Q: What does GGA-PBEsol give for SnHg3S4 [P-43m]?
A: The mean atomic volume is 27.2 Å^3/atom.

Q: What does PET-MAD-S 1.6 (machine-learned potential) give for Ba2Bi2O7 [C2/m] (-2.4% biaxial strain in the (010) plane)?
A: The mean atomic volume is 21.3 Å^3/atom.

Task: estimate the Stillinger-Weber (force field) result for Hg3ZnS2Se2 [Cmm2].
Answer: mean atomic volume 25.2 Å^3/atom

Task: estimate the MACE-MPA-0+D3(BJ) (machine-learned potential) result for C3H5NTe2 [P-1] (at p = 4 GPa).
Answer: mean atomic volume 11.4 Å^3/atom

Q: What does LDA give for NaAlTe2 [I-42d]?
A: The mean atomic volume is 31.5 Å^3/atom.

Task: estimate the GGA-PBEsol result for TiNiAgAl [F-43m].
Answer: mean atomic volume 14.1 Å^3/atom

Task: estimate the BEEF-vdW result for Fe2Co3Ge [P-3m1].
Answer: mean atomic volume 11.8 Å^3/atom

Q: What does r²SCAN give for AuCoO2 [P63/mmc] (uniaxial [0001] strain of -1.5%)?
A: The mean atomic volume is 10.9 Å^3/atom.

Task: estimate the PET-OMAD-S (machine-learned potential) result for Ag2ZnSiSSe3 [Cm] ((001) in-plane biaxial strain of -2.4%).
Answer: mean atomic volume 22.3 Å^3/atom

Task: estimate the vdW-DF3-opt1 result for CdCN2 [R-3m] (-1.6% biaxial strain in the (0001) plane).
Answer: mean atomic volume 12.9 Å^3/atom
Experiment gives unstrained CdCN2 (R-3m) a volume of 13.10 Å³/atom (diffraction).

Q: What does GGA-PBEsol give for In4AsSb3 [Fmm2]?
A: The mean atomic volume is 33.0 Å^3/atom.

Task: estimate the r²SCAN result for Ag4Cd2SiGeS8 [Pm].
Answer: mean atomic volume 22.6 Å^3/atom